Simulation summary

crystal & space group & system & measured & method & remark & result \\
\hline
CdGaNi$_4$Ti$_2$ & P4/mmm & - & - & r²SCAN & - & lowest zone-centre optic mode frequency (negative when imaginary) 61.90 1/cm \\
BiHf5N4 & C2/m & - & - & r²SCAN & - & density 12.06 g/cm³; mean NN distance 2.215 Å; cell parameter a 16.66 Å; unit cell dimension b 3.156 Å; c-axis length 6.175 Å; conventional unit-cell parameter β 101.0 ° \\
Nb$_2$PdTa$_8$ & C2/m & - & - & r²SCAN & - & electronic DOS in a window of about ±0.4 eV centered on the Fermi energy 0.918 states/eV per atom \\
AuBi$_2$Cu$_4$Ni$_5$ & Cm & - & - & HSE & - & formation energy 0.11 eV atom⁻¹ \\
CGaHf$_2$ & R3m & - & - & GGA-PBEsol & - & elastic stiffness constant C$_{13}$ 70.47 GPa; elastic stiffness constant C$_{33}$ 270.9 GPa; elastic stiffness constant C$_{44}$ 90.71 GPa; VRH Poisson's ratio 0.215; polycrystalline longitudinal sound velocity 4.984 km s⁻¹; v$_t$ (polycrystal) 3.003 km s⁻¹ \\
Zn4S2SeTe & P3m1 & -1% uniaxial strain along [0001] & - & GGA-PBEsol & - & directionally averaged hole effective mass (harmonic mean) 0.280 m0; E$_{strain}$ 0.881 meV per atom; uniaxial stress σ (positive in tension) -1.097 GPa \\
C$_{22}$H$_{24}$O$_4$ & P-1 & - & - & HSE06+D3(BJ) & doubtful: the cell isn't fully relaxed & formation energy -0.17 eV atom⁻¹ \\
Ca$_3$N$_3$V & Cmcm & - & - & r²SCAN & doubtful: it includes the strain energy of another functional's geometry & formation energy -1.29 eV atom⁻¹ \\
Ir$_3$Pd & Pmmn & constrained to the Co$_3$Pd lattice & - & PBEsol+DMFT & - & max. long-lived d moment (PM state) 0.044 Bohr magnetons; largest instantaneous d-shell moment m$_{inst}$ 0.840 Bohr magnetons; quasi-particle mass in units of the bare band mass 1.015 \\
CoNi$_5$ & P4/mmm & (001) biaxial strain, ε = +1% & - & HSE03 & - & net magnetic moment μ 1.00 μB/atom \\
Ba$_3$Sn$_4$Zn$_2$ & C2/m & (001) in-plane biaxial strain of +2%, no out-of-plane cell relaxation & - & r²SCAN & - & electronic DOS in a window of about ±0.2 eV centered on the Fermi energy 0.241 states/eV per atom; E$_{strain}$ 7.662 meV per atom; mean in-plane stress (negative in compression) 1.800 GPa \\
ordered Mg$_{0.25}$Cd$_{0.25}$Zn$_{0.5}$S & R3m & (0001) biaxial strain, ε = +0.75% & - & GGA-PBEsol & - & directionally averaged hole effective mass (harmonic mean) 0.495 m0; E$_{strain}$ 0.721 meV per atom; mean in-plane stress (negative in compression) 0.854 GPa \\
antifluorite magnesium germanide & - & [001] axis strained uniaxially by +1% & unstrained Mg2Ge (Fm-3m): refractive index 3.73 & r²SCAN & - & strong optical absorption onset E$_{onset}$ at 10 μm⁻¹ 2.203 eV; power reflection coefficient at 589 nm 45.24 %; refractive index at 589 nm 5.099; extinction coefficient at 589 nm 0.214; refractive index at 193 nm 0.580; extinction coefficient at 193 nm 2.221 \\
RuTa$_2$ & C2/m & - & - & optB88-vdW & - & electronic DOS in a window of about ±0.2 eV centered on the Fermi energy 0.717 states/eV per atom \\
MgPbSSe & P-6m2 & (0001) biaxial strain, ε = -0.8% & - & DFT-LDA & - & calculated minimum direct band gap 0.903 eV \\
monoclinic ordered ReSe0.75Te1.25 & Cm & - & - & r2SCAN+rVV10 & - & mean atomic volume 23.5 Å^3/atom \\
Ta2CrZn & P4/mmm & - & - & HSE & - & lowest zone-centre optic mode frequency (negative when imaginary) 96.72 1/cm \\
AlCr$_2$O$_6$Y & R3 & - & - & HSEsol & without LO-TO splitting & highest Γ-point phonon frequency 733 1/cm \\
Mg$_4$P$_2$PbSb$_2$ & P4/mmm & - & - & r²SCAN & - & formation energy -0.31 eV atom⁻¹ \\
Heusler AlCo$_2$Ta & - & - & - & SevenNet-l3i5 (machine-learned potential) & - & mean atomic volume 13.2 Å^3/atom \\
HgO$_6$Ta$_2$ & P4$_2$/mnm & (001) biaxial strain, ε = -3% & - & HSE & - & cell parameter a 4.748 Å; c-axis length 9.862 Å; density 9.836 g/cm³; mean NN distance 1.980 Å; distance from tantalum to the closest atom in its first coordination shell 1.931 Å; d$_{max}$ from Ta to its first coordination shell 2.032 Å \\
PSeU & P4/nmm & +2.4% axial strain along [001] at fixed cross-section & unstrained PSeU (I4/mmm): saturation moment per atom 0.3433 μB (5 K, spontaneous moment from easy-axis magnetisation) & HSE & - & net magnetic moment μ 0.89 μB/atom \\
HfCr4In3 & P4/mmm & - & - & HSE & doubtful: it relaxed to a cell whose proportions differ from the given one's by over 8% & mean atomic volume 19.4 Å^3/atom \\
CuFe$_3$NiPt & Pmm2 & under an applied pressure of 2.5 GPa & - & GGA-PBEsol & - & mean atomic volume 11.8 Å^3/atom \\